[an estimate of Ce³⁺'s light (r²SCAN+U ΔSCF and a learned potential's force constants, scaled to measurement)] Sr2Sc2O5 (C2/m): estimated energy of Ce³⁺'s 5d-4f emission = 2.37 eV
[r²SCAN] NbAs (Pmmn), (001) surface: surface energy = 0.98 J/m²
[r²SCAN] Ca5MgWO6F6 (P1): density = 4.11 g/cm³, energy above competing phases = 77 meV/atom, cohesive energy = 5.75 eV/atom
[r²SCAN] SrZnO2 (I-42d), (101) surface (remark: perhaps lowered by a distortion): surface energy = 0.94 J/m²
[r²SCAN+rVV10] RbGaSe3 (R-3): net moment = 0.00 μB per atom
[r²SCAN+rVV10] (001) BaSb2Te4 surface (Cmcm): surface energy = 0.32 J/m²
[r²SCAN+U] SrLaAlTiO6 (R3): density = 5.79 g/cm³, energy above competing phases = 8 meV/atom
[r²SCAN+rVV10] (001) Cu4Zr3Te6 surface (C2/m): surface energy = 0.17 J/m²
[r²SCAN] RbAgZrSeS2 (Pnma): density = 4.62 g/cm³, energy above competing phases = -19 meV/atom, cohesive energy = 4.33 eV/atom
[r²SCAN] Sc5CN4 (I4/m): volume = 11.7 Å³ per atom
[r²SCAN] Fe5CoGe6 (P2/m): mean energy of a set of vacancies = 1.15 eV
[r²SCAN+rVV10] LiRh4InGa4 (P4/m): energy of formation = -0.64 eV per atom
[r²SCAN+rVV10, against HSE06's band edges] Be2GaAlSbAsTe2 (R3m), interstitial H: defect's donor level, below the conduction-band bottom = 1.29 eV, defect's acceptor level, above the valence-band top = 0.06 eV, defect's deepest level, from the nearer band edge = 0.06 eV, formation energy of interstitial H⁺ at the valence-band top = 1.69 eV
[a learned potential (on structures that it relaxed and DFT didn't)] Li23N8H (Pmn21), ion: Li, by: vacancy, directions: 3: migration barrier for Li by vacancies in all three directions, by a learned potential = 0.19 eV
[r²SCAN] ErRu3Si2 (Imma): bulk modulus = 194 GPa
[r²SCAN] Ru2GaAl (Fm-3m): volume = 13.4 Å³ per atom
[r²SCAN] (110) Ti3SbN surface (Pm-3m): surface energy = 1.54 J/m²
[r²SCAN+rVV10] (0001) ordered Ga0.5Al0.5GeSe surface (R3m): surface energy = 0.13 J/m²
[r²SCAN] Pt6Al3Ge2Si (P2_1): computed band gap = 0.00 eV
[r²SCAN+rVV10] NbV3O10 (P-4m2): density = 3.75 g/cm³, energy above competing phases = 98 meV/atom, cohesive energy = 6.10 eV/atom
[HSE] Gd3LuMgSi3O13 (P6_3): energy of formation = -3.29 eV per atom
[r²SCAN+U] KPb2V3O12 (R-3c): energy of formation = -1.92 eV per atom
[vdW-DF-cx] BaCuGe (P2_13): energy of formation = -0.43 eV per atom
[revTPSS] NbGeSb (P4/nmm): density = 8.42 g/cm³, states at Fermi level = 0.25 per eV per atom